DFT results

Al2B3N4P (Cm) (at 6 GPa) was studied in HSE06@PBE, where its calculated Eg^dir equals 1.397 eV.
Within SevenNet-l3i5 (machine-learned potential), CuInSn (P3m1) is found to have a volume of 22.4 Å³ per atom.
lead iron niobium oxide (Pb2FeNbO6) (#25) (antiferromagnetic order between adjacent (100) planes) was studied in GGA-PBEsol (remark: doubtful), where its energy relative to the ferromagnetically initialized state equals -104.9 meV per Fe atom.
Within MACE-MPA-0 (machine-learned potential), InGaO3 (R-3c) is found to have a volume of 11.2 Å³ per atom. In the lab, InGaO3 (P63/mmc) shows a volume of 11.42 Å³/atom (diffraction).